monoclinic Sn4SSeTe2 (space group Pm) was studied in r²SCAN+rVV10, where its calculated band-gap energy equals 0.41 eV.
Within r²SCAN, trigonal Ta6CN2 (space group P312) is found to have an average volume per atom of 13.5 A^3/atom.
Within PBE+D3(BJ), Al2SeS (space group P-6m2) (+1.6% biaxial strain in the (0001) plane) is found to have a calculated band-gap energy of 1.16 eV.
trigonal YAl3B2N6 (space group P3m1) was studied in GGA-PBE, where its electron effective mass m* equals 1.57 m_e.
Within GGA-PBE, Cu2As2O7 (space group C2) (+1% biaxial strain in the (100) plane) (remark: not the ground state) is found to have an average volume per atom of 13.5 A^3/atom. As measured, unstrained Cu2As2O7 (C2/c) has a volume of 12.40 Å³/atom (293 K, diffraction).
Within PET-OMat-S (machine-learned potential), hexagonal Au6CTe (space group P-6m2) is found to have a ΔH_f of 0.75 eV atom⁻¹.
β-Cu2HgI4 (space group I-42m) (+2.4% uniaxial strain along [110], other dimensions held) was studied in HSE, where its calculated smallest valence-to-conduction band gap at the same k-point equals 1.699 eV. Measurements on Cu2HgI4 (I-42m) find a band gap of 1.96 eV (film, optical measurement).
Within r²SCAN, monoclinic HfO2 (space group C2/m) (+1.6% biaxial strain in the (100) plane, other dimensions held) (remark: doubtful) is found to have a reciprocal of the direction-averaged inverse hole effective mass of 5.202 m_e.
Ir was studied in GGA-PBEsol, where its a-axis length equals 3.830 Å, its density equals 22.72 g/cc and its mean NN distance equals 2.708 Å. Experiment gives Ir (Fm-3m) a = 3.831 Å (fcc, 293 K) and a density of 22.55 g/cm³ (fcc, 298 K).
GaSb was studied in optB86b-vdW, where its bulk modulus equals 48 GPa. When GaSb (F-43m) is measured, the bulk modulus is 56.35 GPa (zincblende, single crystal, 300 K).
rock-salt EuTe (space group Fm-3m) was studied in r²SCAN, where its ⟨v_F⟩ equals 1.454 10⁵ m/s and its maximum atom-resolved spin moment equals 6.569 Bohr magnetons. Measurements on it find an ordered moment of 6.94 μB (NaCl type, for Eu, extrapolated to 0 K).
HgZnSTe (space group R3m) (+0.5% uniaxial strain along [11-20]) was studied in GGA-PBE, where its unit-cell edge length c equals 42.84 Å, its density equals 6.290 g/cc, its mean NN distance equals 2.568 Å, its minimum first-shell coordination distance d_min of Te equals 2.666 Å, its longest center-to-vertex distance in the Te coordination polyhedron equals 2.808 Å and its average strain perpendicular to the loading direction equals -0.188 %.
monoclinic SnGe7S2Se6 (space group Pm) (+1.6% biaxial strain in the (001) plane) was studied in rev-vdW-DF2, where its a-axis length equals 4.425 Å, its lattice parameter b equals 3.948 Å, its unit-cell edge length c equals 21.98 Å, its density equals 5.038 g/cc, its mean NN distance equals 2.552 Å and its minimum first-shell coordination distance d_min of Sn equals 2.686 Å.
La3TaO7 (space group Cmmm) was studied in GGA-PBE, where its longest center-to-vertex distance in the Ta coordination polyhedron equals 2.023 Å.
Within PET-OMat-S (machine-learned potential), trigonal Cr5FeSe3Te3 (space group P3m1) is found to have an isotropic shear modulus μ (Hill approximation) of 20.49 GPa, a Young's modulus (Voigt–Reuss–Hill average) of 54.90 GPa, a C11 of 92.11 GPa, a C12 of 53.68 GPa, a C13 of 39.96 GPa and a C33 of 71.81 GPa.
Within GGA-PBE, monoclinic Zn2GaAl3O8 (space group Cm) (-2% uniaxial strain along [001]) is found to have a longest center-to-vertex distance in the Ga coordination polyhedron of 2.081 Å and an average strain perpendicular to the loading direction of 0.731 %.
Co2NiIn (space group I4/mmm) (+2.4% biaxial strain in the (001) plane, other dimensions held) was studied in rVV10, where its calculated band-gap energy equals 0.00 eV.
Within MACE-MPA-0 (machine-learned potential), monoclinic SnGe3Si2N8 (space group Pm) is found to have a lowest zone-center optical phonon frequency (negative if imaginary) of 88.55 cm-1.
rhombohedral PbSi4C2Ge3 (space group R3m) was studied in rev-vdW-DF2, where its density equals 5.311 g/cc, its mean NN distance equals 2.168 Å, its a-axis length equals 3.307 Å, its unit-cell edge length c equals 55.60 Å and its mean first-shell distance at the Pb site equals 2.558 Å.
tetragonal CdCl2 (space group P42/nmc) was studied in PBE+D3(BJ), where its average volume per atom equals 25.1 A^3/atom. When CdCl2 (R-3m) is measured, the volume is 24.94 Å³/atom (diffraction).
Within SevenNet-l3i5 (machine-learned potential), hexagonal ordered Si0.5Ge0.5 (space group P63/mmc) is found to have a C44 of 36.78 GPa, a Hill-averaged Poisson ratio of 0.396, a longitudinal sound velocity v_l (polycrystalline) of 4.626 km s⁻¹, a polycrystalline transverse sound velocity of 1.916 km s⁻¹ and a Debye temperature Θ_D from the average sound velocity of 245.3 K.
Within r²SCAN, hexagonal NbMoSe2S2 (space group P-6m2) is found to have a N(E_F) of 0.463 states/eV per atom.
Within LDA, hexagonal NbCoSi (space group P-62m) is found to have a density of states N(E) averaged over approximately E_F ± 0.2 eV of 0.841 states/eV per atom.
Within PET-OMat-S (machine-learned potential), trigonal ordered In0.5Al0.5Sb (space group P3m1) is found to have an average volume per atom of 33.3 A^3/atom.
Within r²SCAN, trigonal K3ClI2 (space group P-3m1) (+2.4% biaxial strain in the (11-20) plane) is found to have a strain-induced change in total energy of 3.313 meV atom⁻¹ and a mean biaxial stress (tension positive) of 0.538 GPa.
Within PBEsol+D3(BJ), monoclinic Cs2SiSe3 (space group C2/m) is found to have a calculated smallest valence-to-conduction band gap at the same k-point of 2.237 eV.
Within MACE-MPA-0+D3(BJ) (machine-learned potential), FeSi-type RuGe (-0.75% biaxial strain in the (001) plane) is found to have an average volume per atom of 14.1 A^3/atom.
cubic Ca3CTe (space group Pm-3m) was studied in PBEsol+D3(BJ), where its ΔH_f equals -0.64 eV atom⁻¹.
trigonal ordered CdSe0.5Te0.5 (space group P3m1) was studied in r²SCAN, where its C33 equals 74.65 GPa, its C44 equals 11.76 GPa, its Hill-averaged Poisson ratio equals 0.358, its longitudinal sound velocity v_l (polycrystalline) equals 3.373 km s⁻¹, its polycrystalline transverse sound velocity equals 1.588 km s⁻¹ and its Debye temperature Θ_D from the average sound velocity equals 167.6 K.
Within LDA, zinc blende GeC (space group F-43m) is found to have an electron effective mass m* of 0.32 m_e.
monoclinic ordered Ga0.25Al0.75As (space group Cm) (+4.5% shear strain between [001] and [010]) was studied in GLLB-SC, where its calculated smallest valence-to-conduction band gap at the same k-point equals 1.628 eV. As measured, unstrained Ga0.25Al0.75As (alloy, F-43m) has a smallest direct gap of 2.42 eV (300 K, Schottky barrier photoresponse).
α-quartz SiO2 (space group P3221) (-0.5% biaxial strain in the (0001) plane) was studied in GGA-PBE, where its a-axis length equals 5.004 Å, its unit-cell edge length c equals 5.523 Å, its density equals 2.499 g/cc, its mean NN distance equals 1.625 Å, its minimum first-shell coordination distance d_min of O equals 1.625 Å and its longest center-to-vertex distance in the O coordination polyhedron equals 1.628 Å. As measured, SiO2 (low quartz, P3121) has a = 4.914, c = 5.406 Å (298 K, synthetic, containing Li and Al in solid solution). As measured, unstrained SiO2 (quartz, P3121) has a density of 2.66 g/cm³ (specific gravity).